Calculated properties

* molybdenum phosphide (MoP) [No. 109]: DFT-r2SCAN (remark: without LO-TO splitting) ω_max(Γ) 440 cm⁻¹ [experimental value: MoP (P-6m2): highest zone-centre phonon = 409 cm⁻¹ (single crystal, Raman at room temperature)]
* L21 Ni2TiGa: DFT-r2SCAN (remark: without LO-TO splitting) ω_max(Γ) 259 cm⁻¹
* Na2B2O4(OH)4·6H2O [No. 2]: r²SCAN+rVV10 (remark: without LO-TO splitting) ω_max(Γ) 3722 cm⁻¹ [experimental value: highest zone-centre phonon = 3590 cm⁻¹ (powder, Raman and infrared spectroscopy)]
* AlCrF5 [Immm]: r²SCAN+U (remark: has imaginary modes; without LO-TO splitting) ω_max(Γ) 651 cm⁻¹